Computed values

PET-OMat-S (machine-learned potential) gives LaH2 (No. 136) a volume of 16.6 Å³/atom. In experiments on LaH2 (Fm-3m), the volume is 15.09 Å³/atom (diffraction).

SevenNet-0 (machine-learned potential) gives AgNO3 (No. 161) a shear modulus (Hill average) of 5.19 GPa, a Young's modulus (Hill average) of 14.87 GPa, an elastic constant C11 of 56.44 GPa, an elastic constant C12 of 45.27 GPa, an elastic constant C13 of 31.00 GPa and an elastic constant C33 of 32.70 GPa.

PW91 gives CaCu5-type YCu5 a volume of 14.9 Å³/atom. As measured, it has a volume of 14.76 Å³/atom (diffraction).

GGA-PBEsol predicts that Zr10Sn7 (No. 162) has a formation energy of -0.66 eV/atom.

rev-vdW-DF2 gives Mo2STe3 (P3m1) a lattice constant a of 3.439 Å, a lattice constant c of 13.61 Å, a density of 7.232 g/cm³ and a mean distance to the nearest neighbour of 2.632 Å.

r²SCAN predicts that HfGeO4 (Cmmm) has an electron effective mass of 0.36 m_e.

HSE predicts that CaPbTi2O6 (No. 123) has a theoretical smallest direct gap of 3.399 eV.

HSE06@PBE gives HfZrO4 (Pc) (+2.25% uniaxial strain along [001], other dimensions held) a theoretical smallest direct gap of 5.811 eV.

GFN1-xTB (tight binding) gives brookite TiO2 (-0.8% biaxial strain in the (010) plane) a hole mass (harmonic mean over directions) of 2.824 m_e, an energy relative to the unstrained cell of 0.998 meV/atom and a mean in-plane stress, positive in tension of -2.061 GPa. When unstrained TiO2 (anatase, I41/amd) is measured, the hole mass is 0.8 m_e (298 K).

PET-OMat-S (machine-learned potential) gives S (No. 221) (at 4.5 GPa) an enthalpy relative to the P3221 structure of 353.4 meV/atom.

PET-OMAD-S (machine-learned potential) predicts that Ga3AlP2Sb2 (No. 25) has a formation energy of -0.22 eV/atom.

r²SCAN gives VW2N3 (R32) (R32 order with 67% unlike pairs) a density of states within about 0.4 eV of the Fermi level of 0.480 states/eV per atom.

SevenNet-0 (machine-learned potential) predicts that CaPbZr2O6 (No. 25) has a formation energy of -2.81 eV/atom.

GFN1-xTB (tight binding) gives ordered Ge0.125Si0.875 (No. 38) (at 3 GPa) a volume of 21.5 Å³/atom.

MACE-MPA-0 (machine-learned potential) gives LaAuIn (No. 189) an elastic constant C44 of 39.94 GPa, a Poisson's ratio (Hill average) of 0.311, a longitudinal speed of sound in a polycrystal of 3.270 km/s, a transverse speed of sound in a polycrystal of 1.711 km/s and an elastic Debye temperature of 192.3 K.

optB88-vdW predicts that tetragonal CuI (+2% uniaxial strain along [110]) has an energy relative to the unstrained cell of -0.248 meV/atom and a uniaxial stress, positive in tension of -0.134 GPa.

GGA-PBE predicts that BaFe2P2O8 (No. 2) (+0.8% uniaxial strain along [010]) (remark: doubtful: the cell's symmetry or starting geometry may have kept it from a lower structure) has an energy relative to the unstrained cell of 1.797 meV/atom and a uniaxial stress, positive in tension of 1.817 GPa.

mBJ predicts that InHF2 (No. 123) (-2.4% biaxial strain in the (001) plane) has a hole mass (harmonic mean over directions) of 0.833 m_e.

PW91 gives Cu2SnS3 (No. 9) (-1% biaxial strain in the (001) plane) a volume of 20.6 Å³/atom. In the lab, unstrained Cu2SnS3 (Cc) shows a volume of 20.06 Å³/atom (293 K, diffraction).

DFT-LDA gives BaCaRu2O6 (Imm2) a density of states within about 0.2 eV of the Fermi level of 0.767 states/eV per atom, a spin polarisation near the Fermi level of 1.50 % and a largest spin moment on one atom of 0.882 μB.

GGA-PBEsol gives CrB-type NiB (-1.5% uniaxial strain along [001]) a lowest optical phonon at the zone centre (negative if imaginary) of 213.1 cm⁻¹.

rev-vdW-DF2 gives RuGa2 (No. 70) (on the lattice of RuAl2) (remark: doubtful: the gap is so narrow that the bands may be crossed or inverted) a theoretical band gap of 0.04 eV. In the lab, unstrained RuGa2 (Fddd) shows a band gap of 0.42 eV (thermal gap).

DFT-LDA predicts that Cu2O (Pn-3m) (+3% biaxial strain in the (111) plane) has a theoretical band gap of 0.41 eV. Measurements on unstrained Cu2O (Pn-3m) find a band gap of 2.1 eV (298 K).

GGA-PBE predicts that HgAlInO2Se2 (C2) (remark: doubtful) has a hole mass (harmonic mean over directions) of 0.841 m_e.

revPBE predicts that PdNi3Ge2Si2 (Pm) has a volume of 14.0 Å³/atom.

EAM (force field) predicts that hexagonal close-packed Ni (+1.5% biaxial strain in the (0001) plane) (remark: without LO-TO splitting) has a highest zone-center phonon of 329 cm-1.

PET-OMat-S (machine-learned potential) predicts that Li3NbS4 (No. 215) (on the lattice of Li3CrS4) has a longitudinal speed of sound in a polycrystal of 4.221 km/s, a transverse speed of sound in a polycrystal of 2.662 km/s and an elastic Debye temperature of 294.5 K.

DFT-LDA predicts that PbMgSSe (No. 160) has a hole mass (harmonic mean over directions) of 0.999 m_e.

GGA-PBE gives Ge2ZrTiO6 (No. 123) an electron effective mass of 0.27 m_e.

DFT-LDA predicts that Ga2AlN3 (No. 156) (+2.4% uniaxial strain along [11-20]) has a hole mass (harmonic mean over directions) of 0.630 m_e, an energy relative to the unstrained cell of 5.866 meV/atom and a uniaxial stress, positive in tension of 7.174 GPa.

PET-OMat-S (machine-learned potential) gives ordered InP0.5As0.5 (No. 156) (-1.5% uniaxial strain along [0001]) (remark: without LO-TO splitting) a highest zone-center phonon of 292 cm-1.

GFN1-xTB (tight binding) gives ZrSi3C4 (No. 156) an electron effective mass of 2.05 m_e.